First-principles data

- FeCoNi2 (space group Pmma), -1.6% equibiaxial strain in (001): EAM (force field) volume 10.9 Å³/atom
- VSiC2 (space group P3m1): DFT (PBE) computed band-gap energy 0.00 eV
- RuPtNi6 (space group Pmm2): DFT (PBEsol) volume 11.4 Å³/atom
- CoBi2VO6 (space group C2/c): PBE+U lattice parameter along the a axis 9.716 Å, unit-cell edge length b 5.562 Å, lattice parameter c 9.897 Å, lattice angle β of the conventional cell 109.1 °
- FeCo2 (space group P-6m2), +1.2% equibiaxial strain in (0001): EAM (force field) volume 11.4 Å³/atom
- mercury(II) sulfate (space group F-43m): PBE+D3(BJ) lowest q = 0 optical phonon frequency ν_opt (minus sign if imaginary) -154.4 cm^-1
- CsVMo2O8 (space group P-3m1), at p = 4 GPa: PBE+U volume 17.2 Å³/atom; vs experiment: CsVMo2O8 (P-3m1) at ambient pressure: volume = 18.45 Å³/atom (diffraction)
- lutetium orthoniobate (space group Cmmm): DFT (PBEsol) E_f -3.09 eV atom⁻¹
- Ag2As2SnS6 (space group P-3): rev-vdW-DF2 (remark: doubtful: it relaxed to a cell whose proportions differ from the given one's by over 8%) c11 102.1 GPa, c12 42.74 GPa, c13 17.16 GPa, c33 6.60 GPa, c44 -1.45 GPa
- Ca2H3NO6 (space group P-62m): DFT (LDA) (remark: doubtful: it includes the strain energy of another functional's geometry) E_f -1.90 eV atom⁻¹
- α-quartz SiO2 (space group P3221), -1% biaxial strain in the (0001) plane: PBE0@PBE computed band-gap energy 8.35 eV; vs experiment: unstrained SiO2 (α-quartz, P3121): band gap = 8.9 eV
- Hf3ZrS5Se3 (space group Cm), -0.5% equibiaxial strain in (100): PBE+D3(BJ) computed lowest direct band-gap energy E_dir 0.419 eV
- manganese monoselenide (space group P63/mmc), +3.6% equibiaxial strain in (11-20): DFT (PBEsol) (remark: not the ground state) relative change in the (11-20) interplanar spacing -2.473 %
- HfZrN2 (space group P-6m2): DFT (PBE) (remark: doubtful: it includes the strain energy of another functional's geometry) E_f -1.69 eV atom⁻¹
- Cu5NiSn2 (space group Pmm2): MACE-MPA-0 (machine-learned potential) volume 14.1 Å³/atom
- Al5InN6 (space group P31m), +3% equibiaxial strain in (0001): PBEsol+D3(BJ) strain energy Es 23.81 meV per atom, average in-plane stress (tensile positive) 11.12 GPa